Simulation summary

SrGa2 (P6/mmm) by DFT-LDA -> volume 24.1 Å³ per atom
ZrCuSn2 (P4/nmm) by DFT (PBE) -> volume 20.4 Å³ per atom
InYAl2N4 (P3m1) by PET-MAD-S 1.6 (machine-learned potential) -> volume 13.5 Å³ per atom
Pb2ZrTiO6 (P4mm) by LDA+U (remark: doubtful: it relaxed to a cell whose proportions differ from the given one's by over 8%) -> volume 13.1 Å³ per atom
anti-Ruddlesden–Popper Ba4As2O (I4/mmm), +1.6% biaxial strain in the (100) plane by DFT (PBEsol) -> volume 33.3 Å³ per atom
Ti2Al3C4 (P6_3/mmc) by PET-OMAD-S (machine-learned potential) -> volume 10.7 Å³ per atom
Cd3B2Sn3C2 (P-6m2) by DFT (PBE) -> volume 18.2 Å³ per atom
GaAl2P2Sb (P3m1) by PBEsol+D3(BJ) -> volume 22.6 Å³ per atom
HfZrO4 (P-4m2) by DFT (PBE) -> volume 11.4 Å³ per atom
Mg3ZnO4 (P4/mmm) by PBE+D3 -> volume 9.5 Å³ per atom
ZrTi6N7 (R-3m), at 20 GPa by DFT (PBE) -> volume 9.3 Å³ per atom
B2 NiAl (Pm-3m) by DFT-LDA -> volume 11.4 Å³ per atom [lab value: volume 11.96 Å³/atom (diffraction)]
TaMoS2Te2 (P-6m2) by vdW-DF-cx -> volume 21.5 Å³ per atom
chalcopyrite AgGaSe2 by PET-MAD-S 1.6+D3(BJ) (machine-learned potential) -> volume 24.4 Å³ per atom [lab value: volume 24.26 Å³/atom (diffraction)]
Hg2AuBi (F-43m), at 3 GPa by PET-OMat-S (machine-learned potential) -> volume 23.4 Å³ per atom
In7GaP6As2 (Pm) by DFT (PBE) -> volume 26.7 Å³ per atom
BaSrIrO4 (I4mm), +1.6% biaxial strain in the (001) plane by SevenNet-l3i5 (machine-learned potential) -> volume 15.4 Å³ per atom
Sb2Te3 (R-3m), -1% biaxial strain in the (0001) plane by PET-OMat-S+D3(BJ) (machine-learned potential) -> volume 31.6 Å³ per atom [lab value: unstrained Sb2Te3 (R-3m): volume 31.97 Å³/atom (302 K, diffraction)]
AlTaO4 (Cmmm) by DFT (PBEsol) -> volume 10.4 Å³ per atom [lab value: AlTaO4 (C2/m): volume 11.73 Å³/atom (diffraction)]
NdAlGe (I41md) by SevenNet-l3i5 (machine-learned potential) -> volume 22.5 Å³ per atom
ZnSnO2 (P4/nmm) by DFT-LDA -> volume 16.1 Å³ per atom
alpha-Ga2O3 (R-3c), +2.4% biaxial strain in the (0001) plane by DFT (PBEsol) -> volume 10.0 Å³ per atom [lab value: unstrained Ga2O3 (C2/m): volume 10.44 Å³/atom (273 K, diffraction)]
Mo3CrN4 (P-3m1) by PET-OMat-S (machine-learned potential) -> volume 9.7 Å³ per atom
Ti3MoSi4 (Pmmm) by PET-MAD-S 1.6 (machine-learned potential) -> volume 14.4 Å³ per atom
Cu7Zn (P2/m) by MACE-MPA-0 (machine-learned potential) -> volume 12.3 Å³ per atom
NbTaAl6 (C2/m), -2% biaxial strain in the (001) plane by DFT (PBE) -> volume 15.5 Å³ per atom
HfNbCN (R3m) by DFT-LDA -> volume 11.1 Å³ per atom
ZrSi7C5Ge3 (Pm) by DFT-LDA -> volume 13.3 Å³ per atom
InS (Fm-3m) by DFT (PBEsol) -> volume 21.8 Å³ per atom [lab value: InS (Pnnm): volume 23.29 Å³/atom (diffraction)]
Al2NP (P3m1) by PET-MAD-S 1.6 (machine-learned potential) -> volume 14.9 Å³ per atom
In3AlO6 (R3), -1.2% biaxial strain in the (0001) plane by MACE-MPA-0 (machine-learned potential) -> volume 11.7 Å³ per atom
Na3Ag3O2I2 (P-4m2) by MACE-MPA-0 (machine-learned potential) -> volume 20.5 Å³ per atom